{"formula": "hafnium(IV) oxide", "sg": "#12", "case": "-0.8% biaxial strain in the (100) plane", "xc": "r2SCAN meta-GGA", "unit-cell edge length a [Å]": 13.14, "cell parameter along the b axis [Å]": 3.918, "lattice constant c [Å]": 6.906, "crystal density [g/cm3]": 8.202, "average nearest-neighbor distance [Å]": 1.979, "shortest O–X distance (X in the first shell) [Å]": 1.904, "measured": "unstrained HfO2 (phase not stated): density = 10.2 g/cm³"}
{"formula": "CoNiGeSi", "sg": "#99", "xc": "DFT-LDA", "unit-cell edge length a [Å]": 3.130, "lattice constant c [Å]": 4.731, "crystal density [g/cm3]": 7.824, "average nearest-neighbor distance [Å]": 2.330}
{"formula": "Ni₆GeO₈", "sg": "#186", "xc": "PBE+U", "unit-cell edge length a [Å]": 7.022, "lattice constant c [Å]": 11.25}
{"formula": "GaAlPSb", "sg": "R3m", "case": "+1.5% biaxial strain in the (10-10) plane", "xc": "DFT (PBEsol)", "unit-cell edge length a [Å]": 4.075, "lattice constant c [Å]": 20.43, "crystal density [g/cm3]": 4.180, "average nearest-neighbor distance [Å]": 2.450, "shortest P–X distance (X in the first shell) [Å]": 2.384, "maximum first-shell P–neighbour separation r_max [Å]": 2.476}
{"formula": "RhCo₄", "sg": "#139", "xc": "DFT (PBEsol)", "unit-cell edge length a [Å]": 2.541, "lattice constant c [Å]": 17.25, "crystal density [g/cm3]": 10.10, "average nearest-neighbor distance [Å]": 2.450}
{"formula": "Si7C6Ge", "sg": "R3m", "case": "at 4 GPa", "xc": "r2SCAN+rVV10", "unit-cell edge length a [Å]": 3.031, "lattice constant c [Å]": 60.83, "crystal density [g/cm3]": 3.512, "average nearest-neighbor distance [Å]": 1.905, "shortest Ge–X distance (X in the first shell) [Å]": 2.464, "maximum first-shell Ge–neighbour separation r_max [Å]": 2.464}
{"formula": "NbTiSiGe", "sg": "#47", "case": "at 5 GPa", "xc": "DFT (PBE)", "unit-cell edge length a [Å]": 3.604, "cell parameter along the b axis [Å]": 3.778, "lattice constant c [Å]": 4.537, "crystal density [g/cm3]": 6.490, "average nearest-neighbor distance [Å]": 2.611, "shortest Ti–X distance (X in the first shell) [Å]": 2.611}
{"formula": "MgFeClBr₃", "case": "two-dimensional crystal, +1% uniaxial strain in its plane, at right angles to a shortest lattice vector", "xc": "DFT (PBEsol)", "unit-cell edge length a [Å]": 3.663, "cell parameter along the b axis [Å]": 6.495, "average nearest-neighbor distance [Å]": 2.541, "distance between the outermost atomic planes [Å]": 3.002, "shortest Fe–X distance (X in the first shell) [Å]": 2.494, "maximum first-shell Fe–neighbour separation r_max [Å]": 2.592}
{"formula": "IrO2", "sg": "P42/mnm", "case": "-1.5% biaxial strain in the (001) plane", "xc": "DFT (PBE)", "unit-cell edge length a [Å]": 4.472, "lattice constant c [Å]": 3.219, "crystal density [g/cm3]": 11.56, "average nearest-neighbor distance [Å]": 1.962, "shortest Ir–X distance (X in the first shell) [Å]": 1.962, "maximum first-shell Ir–neighbour separation r_max [Å]": 2.008, "measured": "unstrained IrO2 (rutile, P42/mnm): a = 4.49, c = 3.14 Å; unstrained IrO2 (tetragonal, P42/mnm): density = 11.66 g/cm³"}
{"formula": "Ta₅W₂C₇", "sg": "#166", "case": "at 2.5 GPa", "xc": "r2SCAN meta-GGA", "unit-cell edge length a [Å]": 3.129, "lattice constant c [Å]": 53.60, "crystal density [g/cm3]": 14.87, "average nearest-neighbor distance [Å]": 2.200, "shortest C–X distance (X in the first shell) [Å]": 2.157, "maximum first-shell C–neighbour separation r_max [Å]": 2.235}
{"formula": "gold sesquioxide", "sg": "#43", "xc": "DFT (PBEsol)", "unit-cell edge length a [Å]": 10.47, "cell parameter along the b axis [Å]": 12.81, "lattice constant c [Å]": 3.910, "crystal density [g/cm3]": 11.19, "average nearest-neighbor distance [Å]": 1.979, "measured": "a = 10.52, b = 12.827, c = 3.838 Å (diffraction, on the paper's own axes), density = 10.61 g/cm³"}
{"formula": "ordered Si₁.₅Sn₀.₅C", "sg": "#119", "case": "at 10 GPa", "xc": "DFT (PBE)", "unit-cell edge length a [Å]": 2.981, "lattice constant c [Å]": 19.24, "crystal density [g/cm3]": 4.408, "average nearest-neighbor distance [Å]": 2.040, "shortest Si–X distance (X in the first shell) [Å]": 1.849, "maximum first-shell Si–neighbour separation r_max [Å]": 1.856}